## Ca₂RuTaO₆ (space group P4/mmm)
PBE results
mean density of states in a window of roughly ±0.2 eV centred on E_F: 0.255 states/eV per atom
spin polarization around the Fermi energy: -45.56 %
max. atomic spin moment m_s: 0.769 μ_B

## InGaN₂ (space group P3m1), [0001] axis strained by +2.4%, remaining dimensions unchanged
AM05 results
theoretical energy gap: 0.2 eV
observed: In0.5Ga0.5N (alloy, wurtzite, P63mc): band gap = 1.75 eV (film, 295 K, optical absorption)

## CdZnSi₂O₆ (space group R3), +1.5% (0001) biaxial strain
r²SCAN results
strain along the (0001) plane normal: -1.003 %

## NaInClBr (space group P4mm)
PBEsol results
D_calc: 4.133 g/cc
average nearest-neighbor distance: 3.068 Å
a-axis lattice constant: 3.651 Å
cell parameter along the c axis: 7.630 Å
average of the 14 shortest interatomic distances from the Na site: 3.378 Å

## TaAl2 (space group Fm-3m)
SevenNet-l3i5 (machine-learned potential) results
ΔH_f: 0.6 eV per atom

## Ga₈Se₇S (space group P3m1)
PBE+D3(BJ) results
volume per atom: 24 A^3/atom

## HfZrVGeO₈ (space group I4̄)
PBEsol results
volume per atom: 10 A^3/atom

## Ta4Ti2C3N3 (space group P-62m)
SevenNet-l3i5 (machine-learned potential) results
VRH shear modulus G: 138.8 GPa
E_VRH: 358.4 GPa
C11: 472.0 GPa
C12: 203.8 GPa
C13: 143.5 GPa
C33: 662.6 GPa

## CaZn9Co2 (space group P6/mmm)
PET-OMat-S (machine-learned potential) results
remark: doubtful: it relaxed to a cell whose proportions differ from the given one's by over 8%; without LO-TO splitting
top zone-centre optical mode: 288 cm-1

## Ti₂Ni (space group Fd3̄m), at 6 GPa
PET-MAD-S 1.6 (machine-learned potential) results
volume per atom: 14 A^3/atom
observed: Ti2Ni (Fd-3m) at ambient pressure: volume = 14.94 Å³/atom (diffraction)

## CsLi3O2 (space group P-3m1)
HSE06 results
theoretical energy gap: 3.3 eV

## Cr₂RuB₂ (space group Cmcm)
PBE results
volume per atom: 10 A^3/atom

## Au₃TaSe₃S (space group R3m)
SCAN results
remark: doubtful: it includes the strain energy of another functional's geometry
ΔH_f: -0.4 eV per atom

## YScIn2N4 (space group R3m)
PBEsol results
a-axis lattice constant: 3.314 Å
cell parameter along the c axis: 31.90 Å
D_calc: 6.886 g/cc
average nearest-neighbor distance: 2.310 Å

## Al2SeS, sheet, on the lattice of Ga2SeS
PET-OMAD-S (machine-learned potential) results
remark: without LO-TO splitting
top zone-centre optical mode: 465 cm-1

## CdMn₂ZnTe₄ (space group Cm), +1% (001) biaxial strain
PBE results
net spin moment: 1.2 μB per atom

## SiCO₄ (space group C2), at 5 GPa
PBEsol results
volume per atom: 12 A^3/atom

## RuNiAl₂ (space group P4/mmm), +2% (110) biaxial strain
PBE results
mean density of states in a window of roughly ±0.2 eV centred on E_F: 0.359 states/eV per atom
mean Fermi speed: 5.183 10⁵ m/s

## VMoS₂Te₂ (space group P3m1)
LDA results
remark: doubtful: it includes the strain energy of another functional's geometry
ΔH_f: -0.7 eV per atom

## SnTe (space group R3̄m), fixed GeTe cell
HSE06 results
theoretical energy gap: 0.0 eV
observed: unstrained SnTe (rock salt, Fm-3m): band gap = 0.18 eV

## Sc₂TiAlO₆ (space group P4/mmm)
MACE-MPA-0 (machine-learned potential) results
ΔH_f: -2.9 eV per atom

## MgZn₃Se₄ (space group Pmm2)
LAK results
volume per atom: 24 A^3/atom

## InGa₃N₄ (space group P3m1), +0.5% (0001) biaxial strain
LDA results
theoretical minimum direct band gap: 0.576 eV
observed: InGa3N4 (alloy, P63mc): band gap = 2.55 eV (film, 105 nm, 295 K, optical transmission)

## BiScO3 (space group P4mm), at 12 GPa
PBEsol results
volume per atom: 13 A^3/atom
observed: BiScO3 (C2) at ambient pressure: volume = 13.73 Å³/atom (diffraction)